Simulation summary

With DFT-r2SCAN, we obtain for a dilute Sn impurity in Fe₇Al [No. 139] (remark: it replaces Al) a heat of solution at saturation of 0.37 eV and a change of volume of 7.5 Å³ per solute atom.
With DFT-r2SCAN, we obtain for cubic HfO₂ [No. 225] a volume of 10.8 Å³/atom. When it is measured, the volume is 11.15 Å³/atom (diffraction).
With r2SCAN+rVV10, we obtain for TaRhTe₂ [No. 14] a states at Fermi level with spin-orbit coupling of 0.17 per eV per atom.
Calculations on the (010) surface of Ta3AlC [Cmcm] (ending in Al over 2 Ta) with DFT-r2SCAN yield a work function of 4.32 eV.